## ordered Mg0.25Zn0.75O (space group P3m1, #156)
optB88-vdW results
calculated minimum direct band gap: 1.181 eV
experiment: Mg0.25Zn0.75O (alloy, wurtzite, P63mc): band gap = 3.8 eV (film, 300 K, optical absorption)

## ordered In0.5Ga0.5AlO3 (space group R3, #146), -2.4% equibiaxial strain in (10-10)
DFT (PBEsol) results
calculated minimum direct band gap: 3.524 eV

## B3Al2Sb5 (space group C2)
r2SCAN meta-GGA results
calculated minimum direct band gap: 1.546 eV

## ordered Rb0.5Li0.5BiO3 (space group R3, #146)
HSE06@PBE results
calculated minimum direct band gap: 0.583 eV